Calculated properties

As measured, unstrained O2Ti (Pbca) has a volume of 10.72 Å³/atom (diffraction).
Task: estimate the PBE result for brookite O₂Ti ((001) plane strained biaxially by -4.5%).
Answer: volume 10.5 Å^3/atom

In the lab, Mo (Im-3m) shows a volume of 15.58 Å³/atom (diffraction).
Task: estimate the EAM (force field) result for bcc Mo.
Answer: volume 15.6 Å^3/atom